Computed values

LiPSe2 in Cc, +0.8% biaxial strain in the (100) plane | GGA-PBE | longest distance from P to its first shell of neighbours: 2.374 Å | strain normal to the (100) plane: -0.242 %
Ti5C2N3 in R-3m, No. 166, -1% biaxial strain in the (0001) plane | GGA-PBEsol | density of states within about 0.2 eV of the Fermi level: 0.316 states/eV per atom | energy relative to the unstrained cell: 3.786 meV/atom | mean in-plane stress, positive in tension: -6.292 GPa
SrBiO2Cl in Cmcm, No. 63, on the lattice of SrBiO2Br | GGA-PBEsol | mean distance to the nearest neighbour: 2.481 Å | mean distance from the Cl site to its 16 nearest neighbours: 3.622 Å
face-centered cubic cobalt | GGA-PBE | density of states within about 0.2 eV of the Fermi level: 1.160 states/eV per atom | mean Fermi velocity: 3.791 10⁵ m/s | spin polarisation near the Fermi level: -73.94 % | shear modulus (Hill average): 103.0 GPa | Young's modulus (Hill average): 268.2 GPa | elastic constant C11: 299.5 GPa [observed: Young's modulus 199.7 GPa (β (fcc), 298 K), C11 225 GPa (298 K); Co (P63/mmc): shear modulus 75 GPa]
iron in I4/mmm, No. 139, +2.4% uniaxial strain along [001] | LDA (remark: doubtful) | energy relative to the unstrained cell: 5.645 meV/atom | uniaxial stress, positive in tension: 7.942 GPa
Ru2NiGe2Si in P3m1, No. 156 | GGA-PBEsol | calculated band gap: 0.0 eV
Ge2SiC in P-6m2, No. 187, at 0.5 GPa | GFN1-xTB (tight binding) | volume: 24 Å³/atom
B2 CoFe | LDA | magnetic moment: 2.3 μB/atom [observed: saturation moment per atom 2.42 μB (magnetization)]